When Ba3Ti2NbO9 (P-3m1) is calculated with r2SCAN+U, the shortest Ti–O distance is 1.99 Å, the shortest Nb–O distance is 2.02 Å and the shortest Ba–O distance is 2.84 Å. When NbVS5 (P21/m) is calculated with r2SCAN+rVV10, the mean Bader atomic volume of niobium is 11.6 Å^3, the mean Bader atomic volume of vanadium is 9.1 Å^3 and the mean Bader atomic volume of sulfur is 22.3 Å^3. When Y2ScRhGa3Si2 (Amm2) is calculated with DFT-r2SCAN, the Y 4d orbital occupancy per atom is 2.2, the EF-referenced center of mass of the occupied Y 4d partial DOS is -2.92 eV, the Sc 3d orbital occupancy per atom is 1.8, the EF-referenced center of mass of the occupied Sc 3d partial DOS is -2.27 eV, the Rh 4d orbital occupancy per atom is 8.3 and the EF-referenced center of mass of the occupied Rh 4d partial DOS is -2.96 eV. We ran DFT-r2SCAN on InSn2 (C2/m) and found that its ε1 at 633 nm is -43 and its imaginary part of the dielectric function at 633 nm is 25. We ran DFT-r2SCAN on samarium pyrosilicate (P21/c) and found that its 11 component of the elastic stiffness tensor in Voigt notation is 268 GPa, its 12 component of the elastic stiffness tensor in Voigt notation is 50.2 GPa, its 13 component of the elastic stiffness tensor in Voigt notation is 57.1 GPa, its 22 component of the elastic stiffness tensor in Voigt notation is 199 GPa, its 23 component of the elastic stiffness tensor in Voigt notation is 68.3 GPa and its 33 component of the elastic stiffness tensor in Voigt notation is 246 GPa. When AgZnGaAl2 (P21/m) is calculated with DFT-r2SCAN, the Ag 4d PDOS at EF (states/eV/Ag atom) is 0.042, the Zn 3d PDOS at EF (states/eV/Zn atom) is 0.007, the Ga 4s PDOS at EF (states/eV/Ga atom) is 0.095, the Ga 4p PDOS at EF (states/eV/Ga atom) is 0.26 and the Al 3p PDOS at EF (states/eV/Al atom) is 0.27. When FePt6Cu (P4/mmm) is calculated with DFT-r2SCAN, the magnetization M is 0.58 μ_B/atom. In experiments on FePt6Cu (alloy, Pm-3m), the saturation moment per atom is 0.5125 μB (5 K, SQUID magnetization at 5 T). We ran DFT-r2SCAN on Sc2ZrP2 (P4/mbm) and found that its magnetization M is 0.00 μ_B/atom. When Ta4NiAs (I422) is calculated with DFT-r2SCAN, the interband imaginary permittivity ε″ at 0.5 eV is 33, the interband imaginary permittivity ε″ at 0.75 eV is 50, the interband imaginary permittivity ε″ at 1 eV is 39, the interband imaginary permittivity ε″ at 1.25 eV is 37, the interband imaginary permittivity ε″ at 1.5 eV is 28 and the interband imaginary permittivity ε″ at 2 eV is 19. When Ca3In4Sn (Cmcm) is calculated with DFT-r2SCAN, the intraband plasma frequency is 2.35 eV, the square root of the mean-square Fermi velocity is 4.08 ×10⁵ m/s, the bulk resistivity × electron mean free path is 42.7 ×10⁻¹⁶ Ω m², the lowest Drude plasma frequency is 1.88 eV, the ħω_p (max) is 3.01 eV and the resistivity–mean free path product along the best axis is 31.0 ×10⁻¹⁶ Ω m². We ran r2SCAN+rVV10 on MgCdZn2Te4 (I-42m) and found that its ab-plane hole mass is 0.58 m_e and its m*h,∥c is 0.66 m_e. When cobaltomenite (CoSeO3·2H2O) is calculated with DFT-HSE06, the calculated band gap is 4.82 eV. We ran DFT-r2SCAN on Nb2Au2Al (Cmmm) and found that its reflectivity at 450 nm is 51 %, its reflectivity at 550 nm is 56 %, its reflectivity at 633 nm is 52 % and its reflectivity at 650 nm is 53 %. We ran DFT-r2SCAN on Rh8GeSb2 (Immm) and found that its total DOS at the Fermi energy calculated with SOC is 0.36 per eV per atom. We ran DFT-r2SCAN on SrGaPO (P63mc) and found that its compression modulus is 73 GPa. We ran r2SCAN+SOC on CuNiS2 (P-4m2) and found that its orbital moment of Ni for c-axis magnetisation is 0.075 Bohr magnetons and its nickel orbital moment m_orb for S ∥ a is 0.067 Bohr magnetons.